Calculations on triclinic Zn₂Cd₂SeS₃ (P1, no. 1) with OFR2 yield a computed band gap of 1.3 eV. With rSCAN, we obtain for rock-salt NaCl (Fm-3m) (+1.6% biaxial strain in the (110) plane) a computed band gap of 5.9 eV. Measurements on unstrained NaCl (Fm-3m) find a band gap of 8.97 eV. Calculations on Cd3SnTe4 (I-42m) with DFT (r2SCAN) (remark: without LO-TO splitting) yield a highest Γ-point phonon frequency of 141 cm^-1. Calculations on D019 Fe₃Ga (P6₃/mmc, no. 194) (under uniaxial strain of -0.8% in the [0001] direction) with DFT-LDA yield an average volume per atom of 11 Å^3/atom. When unstrained Fe3Ga (Pm-3m) is measured, the volume is 12.67 Å³/atom (diffraction).